Calculated properties

According to r2SCAN, CoSeS [P213] has a largest atom-resolved magnetic moment of 1.08 μB, a saturation magnetic polarisation Js of 0.25 T, an absolute DOS spin polarization at EF of 100 % and a FM stabilisation energy against the most favourable competing order of 86 meV per magnetic atom. According to r2SCAN, LiGaI3 [P21/m] has a mean atomic volume of 35.3 A^3/atom. Experiment gives it a volume of 34.32 Å³/atom (diffraction). At the r2SCAN level, AlFeMnO4 [Imma, #74] shows a ρ of 4.64 g/cm^3, an E_hull (compound itself excluded from the hull) of 15 meV per atom and a cohesive energy (E_coh) of 5.61 eV atom⁻¹. At the r2SCAN level, AcGdO3 [Pnma, #62] shows a ρ of 8.68 g/cm^3, an E_hull (compound itself excluded from the hull) of 8 meV per atom and a cohesive energy (E_coh) of 6.87 eV atom⁻¹. At the PBEsol+DMFT at 600 K with a fixed double counting level, PdNiH2 [P4/mmm, #123] (double counting: fixed, kelvin: 600) shows a DMFT magnetic-ion character of the band-edge states (lesser of the two edge values, 0 if there is no gap or a broad band defines it) of 0.0 %. At the PBE level, germanium oxide (GeO2) [P1, #1] shows a mean atomic volume of 24.9 A^3/atom. In experiments on GeO2 (P42/mnm), the volume is 9.22 Å³/atom (diffraction). According to r2SCAN, Pd3MnO8 [R-3m, #166] has a mean atomic volume of 12.5 A^3/atom. At the r2SCAN+rVV10 level, ZnSr2P2 [Pmmn, #59] shows a mean atomic volume of 24.9 A^3/atom. At the r2SCAN level, Mn3ReN4 [Cmcm] shows a ρ of 8.31 g/cm^3, an E_hull (compound itself excluded from the hull) of 28 meV per atom, a cohesive energy (E_coh) of 4.98 eV atom⁻¹ and a density of states at the Fermi energy of 0.22 per eV per atom. According to PBE, SmZn2Al2 [I4/mmm] has a ρ of 5.87 g/cm^3 and a density of states at the Fermi energy of 0.27 per eV per atom. At the r2SCAN+U level, Cr16Co4O39 [Pmm2, #25] shows an E_f of -1.84 eV atom⁻¹. According to HSEsol, CaRbAs [P4/nmm, #129] has a magnetization M of 0.00 Bohr magnetons per atom. According to r2SCAN+U, MgFeC2O6 [R-3, #148] has a largest atom-resolved magnetic moment of 3.51 μB, a saturation magnetic polarisation Js of 0.49 T and a FM stabilisation energy against the most favourable competing order of 0.0 meV per magnetic atom. According to r2SCAN, CoLuC [P4_2/mmc, #131] has a ρ of 9.54 g/cm^3 and a density of states at the Fermi energy of 0.39 per eV per atom. At the r2SCAN+rVV10 level, Cs2SnTeS2 [C2/m] shows an E_f of -1.05 eV atom⁻¹. At the r2SCAN+rVV10 level, spinel Cr2CuSe4 shows a mean atomic volume of 19.7 A^3/atom. When it is measured, the volume is 19.72 Å³/atom (293 K, diffraction). At the HSE06 level, MnIBr [P3m1] shows a lowering of the HSE06 energy gap when all spins are set parallel of 0.61 eV and a HSE06 energy gap of the FM spin configuration of 3.17 eV. At the r2SCAN+rVV10 level, Heusler Ni2MnSb [Fm-3m] shows a ρ of 9.02 g/cm^3, an E_hull (compound itself excluded from the hull) of 96 meV per atom, a cohesive energy (E_coh) of 4.23 eV atom⁻¹ and a density of states at the Fermi energy of 0.51 per eV per atom. According to PBE, FeV2B6 [R-3m, #166] has a calculated energy band gap of 0.00 eV. According to r2SCAN, Pt2SeBr2 [I-4m2, #119] has a calculated minimum direct band gap of 1.25 eV. According to r2SCAN+rVV10, Mn3Rh4Sb [R-3m] has a calculated energy band gap of 0.00 eV. At the r2SCAN+rVV10 level, Li2MnN2 [I-4] shows a largest atom-resolved magnetic moment of 2.80 μB, a saturation magnetic polarisation Js of 0.22 T and a FM stabilisation energy against the most favourable competing order of -177 meV per magnetic atom. According to HSE06, hafnium titanate (HfTiO4) [P2/c, #13] has a calculated minimum direct band gap of 5.03 eV, a ρ of 7.29 g/cm^3 and an E_hull (compound itself excluded from the hull) of 27 meV per atom. When HfTiO4 (Pbcn) is measured, the density is 7.21 g/cm³. According to r2SCAN+U, FeMnSbO6 [P312, #149] has a ρ of 5.80 g/cm^3. According to PBE, SnSc4S3 [P-6m2, #187] has a shear modulus of 51 GPa and a Young's modulus of 130 GPa. At the PBE level, lithium fluoroborate (LiBF4) [P3_121, #152] shows a shear modulus of 6.7 GPa and a Young's modulus of 16 GPa. At the r2SCAN+U level, CoS2O6 [R-3, #148] shows a calculated energy band gap of 3.62 eV. According to PBE, Rb4CsF5 [C2/m, #12] (compare: mixture) has a PBE band gap of 4.46 eV. According to r2SCAN, Ac2NiMnO6 [R-3] has an E_f of -2.84 eV atom⁻¹. According to PBE, SnRhHf [P-62c, #190] has a ρ of 11.65 g/cm^3, an E_hull (compound itself excluded from the hull) of -97 meV per atom, a cohesive energy (E_coh) of 5.81 eV atom⁻¹ and a density of states at the Fermi energy of 0.42 per eV per atom. According to r2SCAN+D4, Sb2Te2Se [R-3m, #166] has a ρ of 6.19 g/cm^3 and an E_hull (compound itself excluded from the hull) of 37 meV per atom. According to HSEsol, Al16Ba5S29 [P1, #1] has a calculated energy band gap of 3.19 eV.